Simulation summary

Calculations on rhombohedral Ge2Si2C [R3m] (+1.2% biaxial strain parallel to (0001)) with LDA yield a D(E) averaged from about 0.2 eV below to about 0.2 eV above E_F of 0.107 states/eV per atom, a total energy per atom referenced to zero strain of 2.750 meV per atom and an average in-plane stress (σ_xx + σ_yy)/2 (tensile > 0) of 2.344 GPa.

Calculations on tetragonal In2Al2N3As [P-4m2] with r2SCAN yield a D(E) averaged from about 0.2 eV below to about 0.2 eV above E_F of 0.267 states/eV per atom.

With MS-PBEl, we obtain for tetragonal HfTiMnIr [P4mm] a D(E) averaged from about 0.2 eV below to about 0.2 eV above E_F of 0.204 states/eV per atom and a mean Fermi speed of 3.908 10⁵ m/s.

With r²SCAN+SOC, we obtain for tetragonal NbRh2Cu [P4/mmm] a D(E) averaged from about 0.2 eV below to about 0.2 eV above E_F of 0.233 states/eV per atom and a mean Fermi speed of 5.124 10⁵ m/s.

Calculations on rhombohedral NiTe (nickel monotelluride) [R-3m] with rVV10 yield a D(E) averaged from about 0.2 eV below to about 0.2 eV above E_F of 0.598 states/eV per atom and a mean Fermi speed of 5.694 10⁵ m/s.

With r²SCAN+SOC, we obtain for rutile-type osmium(IV) oxide a D(E) averaged from about 0.2 eV below to about 0.2 eV above E_F of 0.390 states/eV per atom.

Calculations on monoclinic Ca2Sn3Al [Cm] (constrained to the Ca2Ga3Al lattice) with HSE06 yield a D(E) averaged from about 0.2 eV below to about 0.2 eV above E_F of 0.368 states/eV per atom.

Calculations on hexagonal BaHfAs2 [P6_3/mmc] with r2SCAN yield a D(E) averaged from about 0.2 eV below to about 0.2 eV above E_F of 0.142 states/eV per atom.

Calculations on CdPt2In [Pmm2] with WC yield a D(E) averaged from about 0.2 eV below to about 0.2 eV above E_F of 0.278 states/eV per atom and a mean Fermi speed of 10.82 10⁵ m/s.

With r2SCAN, we obtain for rhombohedral Ga5N3P2 [R3m] a D(E) averaged from about 0.2 eV below to about 0.2 eV above E_F of 0.043 states/eV per atom.

With TPSS, we obtain for trigonal Y3ScC2Te2 [P3m1] a D(E) averaged from about 0.2 eV below to about 0.2 eV above E_F of 0.182 states/eV per atom.

Calculations on tetragonal HfCu4Al3 [P4/mmm] (constrained to the HfIr4Al3 lattice) with r2SCAN yield a D(E) averaged from about 0.2 eV below to about 0.2 eV above E_F of 0.289 states/eV per atom.

Calculations on hexagonal SrAuSn [P6_3/mmc] (constrained to the BaAuSn lattice) with r2SCAN yield a D(E) averaged from about 0.2 eV below to about 0.2 eV above E_F of 0.771 states/eV per atom, a ħω_p (directional average) of 4.446 eV, a basal-plane Drude plasma energy ħω_p of 5.321 eV, a c-axis Drude plasma frequency of 1.637 eV, a product of resistivity and electron mean free path, averaged over directions of 16.70 10⁻¹⁶ Ω m² and a product of resistivity and electron mean free path in the ab plane of 12.43 10⁻¹⁶ Ω m².

Calculations on Ag [Fm-3m] (-1.5% biaxial strain in the (111) plane) with LDA yield a D(E) averaged from about 0.2 eV below to about 0.2 eV above E_F of 0.266 states/eV per atom, a mean Fermi speed of 14.10 10⁵ m/s, a ħω_p (directional average) of 9.116 eV, a basal-plane Drude plasma energy ħω_p of 9.144 eV, a c-axis Drude plasma frequency of 9.060 eV and a product of resistivity and electron mean free path, averaged over directions of 8.469 10⁻¹⁶ Ω m². Experiment gives unstrained Ag (Fm-3m) a plasma energy of 9.2 eV (Drude fit with constant interband permittivity), a plasma energy of 9.02 eV (Drude fit to optical data) and a plasma energy of 9 eV.

With r2SCAN, we obtain for cubic MgZrRuRh [F-43m] a D(E) averaged from about 0.2 eV below to about 0.2 eV above E_F of 0.569 states/eV per atom, a mean Fermi speed of 5.469 10⁵ m/s, a ħω_p (directional average) of 5.569 eV and a product of resistivity and electron mean free path, averaged over directions of 9.482 10⁻¹⁶ Ω m².

Calculations on tetragonal MoCuAl2 [P4/mmm] with LDA yield a D(E) averaged from about 0.2 eV below to about 0.2 eV above E_F of 0.633 states/eV per atom, a mean Fermi speed of 3.268 10⁵ m/s, a VRH shear modulus G of 83.12 GPa, a VRH-averaged elastic modulus E of 214.7 GPa, an elastic tensor component C11 of 231.4 GPa and an elastic tensor component C12 of 143.9 GPa.

With r2SCAN, we obtain for rock-salt cadmium(II) selenide (+2% biaxial strain parallel to (001)) a D(E) averaged from about 0.2 eV below to about 0.2 eV above E_F of 0.175 states/eV per atom, a mean Fermi speed of 3.059 10⁵ m/s, a total energy per atom referenced to zero strain of 6.263 meV per atom and an average in-plane stress (σ_xx + σ_yy)/2 (tensile > 0) of 2.293 GPa.

With HSE06, we obtain for monoclinic W2GeSi3 [Cm] a D(E) averaged from about 0.2 eV below to about 0.2 eV above E_F of 0.057 states/eV per atom.

With HSEsol, we obtain for L12 CrNi3 a D(E) averaged from about 0.2 eV below to about 0.2 eV above E_F of 0.416 states/eV per atom, a spin polarization near the Fermi level of 71.66 % and a maximum atom-resolved spin moment of 3.502 μB.

With MS-PBEl, we obtain for Pb2Ge3C [Imm2] a D(E) averaged from about 0.2 eV below to about 0.2 eV above E_F of 0.348 states/eV per atom.

With rev-vdW-DF2, we obtain for TiSTe [C2/m] a D(E) averaged from about 0.2 eV below to about 0.2 eV above E_F of 0.334 states/eV per atom.

Calculations on tetragonal RhNi2Sn [P4/mmm] with optB88-vdW yield a D(E) averaged from about 0.2 eV below to about 0.2 eV above E_F of 1.074 states/eV per atom, a mean Fermi speed of 2.118 10⁵ m/s, a spin polarization near the Fermi level of -22.62 % and a maximum atom-resolved spin moment of 0.224 μB.

With rSCAN, we obtain for tetragonal Ta7Pt [I4/mmm] (-1% uniaxial strain parallel to [100]) a D(E) averaged from about 0.2 eV below to about 0.2 eV above E_F of 0.676 states/eV per atom.

Calculations on orthorhombic TaRuNiCu [Pmmm] with LDA yield a D(E) averaged from about 0.2 eV below to about 0.2 eV above E_F of 0.228 states/eV per atom and a mean Fermi speed of 3.796 10⁵ m/s.

Calculations on In2SnBi2 [C2/m] with r2SCAN (remark: doubtful) yield a D(E) averaged from about 0.2 eV below to about 0.2 eV above E_F of 0.411 states/eV per atom.

With r²SCAN+SOC, we obtain for orthorhombic Ga2NSb [Pmc2_1] (+1.2% uniaxial strain parallel to [100]) a D(E) averaged from about 0.2 eV below to about 0.2 eV above E_F of 0.152 states/eV per atom.

Calculations on tetragonal Ti2Ge [I4/mcm] (constrained to the Hf2Ge lattice) with r²SCAN+SOC yield a D(E) averaged from about 0.2 eV below to about 0.2 eV above E_F of 0.611 states/eV per atom.

With PBEsol, we obtain for orthorhombic Zr2CoIr3In2 [C222] (+3% (010) biaxial strain, out-of-plane dimension fixed) a D(E) averaged from about 0.2 eV below to about 0.2 eV above E_F of 0.389 states/eV per atom, a total energy per atom referenced to zero strain of 36.73 meV per atom and an average in-plane stress (σ_xx + σ_yy)/2 (tensile > 0) of 11.03 GPa.

Calculations on Heusler MnPd2In (+0.75% biaxial strain parallel to (001)) with LDA yield a D(E) averaged from about 0.2 eV below to about 0.2 eV above E_F of 0.509 states/eV per atom, a mean Fermi speed of 6.203 10⁵ m/s, a spin polarization near the Fermi level of -26.62 %, a maximum atom-resolved spin moment of 3.662 μB, a total energy per atom referenced to zero strain of 0.308 meV per atom and an average in-plane stress (σ_xx + σ_yy)/2 (tensile > 0) of 0.276 GPa. In the lab, unstrained MnPd2In (cubic, Fm-3m) shows an ordered moment of 4.3 μB (for Mn, 4.2 K).

With HSE06, we obtain for orthorhombic Ag3Al [Imm2] a D(E) averaged from about 0.2 eV below to about 0.2 eV above E_F of 0.243 states/eV per atom and a mean Fermi speed of 11.54 10⁵ m/s.

With r2SCAN, we obtain for TaCu [Pnma] (on the lattice of TaIr) a D(E) averaged from about 0.2 eV below to about 0.2 eV above E_F of 0.813 states/eV per atom.

Calculations on Al (aluminium) (+3.38% [001]/[110] shear strain) with SCAN yield a D(E) averaged from about 0.2 eV below to about 0.2 eV above E_F of 0.370 states/eV per atom, a mean Fermi speed of 15.14 10⁵ m/s, a ħω_p (directional average) of 12.45 eV, a product of resistivity and electron mean free path, averaged over directions of 5.237 10⁻¹⁶ Ω m², a total energy per atom referenced to zero strain of 1.935 meV per atom and a shear stress of 1.518 GPa. In experiments on unstrained Al (Fm-3m), the plasma energy is 15.1 eV (Drude plasma energy) and the product of resistivity and mean free path is 7.6 10⁻¹⁶ Ω m² (single crystal, by Fuchs' model, residual resistivity against thickness).